Computed values

the europium nickel germanide EuNi₂Ge₂ (I4/mmm) (-1% uniaxial strain along [110]) was studied in PBE, where its average volume per atom equals 17.1 Å³ per atom.
Experimentally, Ta2C (P-3m1) has a volume of 13.77 Å³/atom (293 K, diffraction). the tantalum carbide Ta₂C (Fd3̄m) was studied in PBEsol, where its average volume per atom equals 13.6 Å³ per atom.
the molybdenum rhenium phosphide MoReP₂ (P3̄m1) was studied in SCAN, where its average volume per atom equals 14.1 Å³ per atom.
IrPtAgAl intermetallic (P4mm) was studied in PBE, where its average volume per atom equals 15.5 Å³ per atom.
Within PBE, ordered Ga₀.₂₅Al₀.₇₅ (C2/m) is found to have an average volume per atom of 17.0 Å³ per atom.
ReAsF (P6̄m2) (at 1.5 GPa) was studied in rev-vdW-DF2 (remark: doubtful: the cell isn't fully relaxed), where its average volume per atom equals 14.7 Å³ per atom.
Ni₇Al₂Ga₂ intermetallic (P6̄m2) (-3% biaxial strain in the (0001) plane) was studied in PET-OMat-S (machine-learned potential), where its average volume per atom equals 11.8 Å³ per atom.
In the lab, unstrained AgF (Fm-3m) shows a volume of 14.89 Å³/atom (diffraction). NaCl-type AgF (+2.25% biaxial strain in the (001) plane) was studied in PBE, where its average volume per atom equals 16.0 Å³ per atom.
Ba2ZrNbO6 (P4/mmm) (-2% uniaxial strain along [100]) was studied in MACE-MPA-0 (machine-learned potential), where its average volume per atom equals 14.7 Å³ per atom.
Within MACE-MPA-0 (machine-learned potential), RuRhNiAl₃ intermetallic (P4mm) is found to have an average volume per atom of 13.1 Å³ per atom.
Within PBEsol, BaAl₂ intermetallic (Fd3̄m) is found to have an average volume per atom of 24.6 Å³ per atom.
Within LDA, MnFe₃ intermetallic (P4/mmm) is found to have an average volume per atom of 10.4 Å³ per atom.
Within MACE-MPA-0 (machine-learned potential), the titanium molybdenum nitride TiMoN₂ (P6₃/mmc) (at 4 GPa) is found to have an average volume per atom of 9.8 Å³ per atom.
NiIr (P4/mmm) was studied in PBE, where its average volume per atom equals 12.8 Å³ per atom.
Within SevenNet-0 (machine-learned potential), ordered In₀.₂₅Ga₀.₇₅P (Pm) is found to have an average volume per atom of 22.1 Å³ per atom.
As measured, unstrained TiN (Fm-3m) has a volume of 9.51 Å³/atom (diffraction). rock-salt TiN (Fm-3m) (+2.25% biaxial strain in the (001) plane) was studied in optB86b-vdW, where its average volume per atom equals 9.8 Å³ per atom.
Within LDA, Hg₆S₂SeTe₃ (Cm) (+2% biaxial strain in the (001) plane) is found to have an average volume per atom of 30.0 Å³ per atom.
Lu₂VAl₈ intermetallic (P4/mmm) was studied in PBE, where its average volume per atom equals 18.3 Å³ per atom.
In experiments on ScAl3C3 (P63/mmc), the volume is 11.68 Å³/atom (diffraction). Within PBEsol, ScAl3C3 (P-6m2) is found to have an average volume per atom of 13.3 Å³ per atom.
ordered CoNiAs₁.₅P₀.₅ (Pmm2) was studied in PET-MAD-S 1.6 (machine-learned potential), where its average volume per atom equals 13.3 Å³ per atom.
Al3As2Sb (P3m1) was studied in PBE (remark: doubtful), where its average volume per atom equals 25.7 Å³ per atom.
half-Heusler LuPtSb (F-43m) was studied in r2SCAN, where its average volume per atom equals 22.8 Å³ per atom.
Ni8GeSi3 (Pm) was studied in PET-OMAD-S (machine-learned potential), where its average volume per atom equals 10.8 Å³ per atom.
AsCuS₂ (P3m1) was studied in WC, where its average volume per atom equals 18.1 Å³ per atom.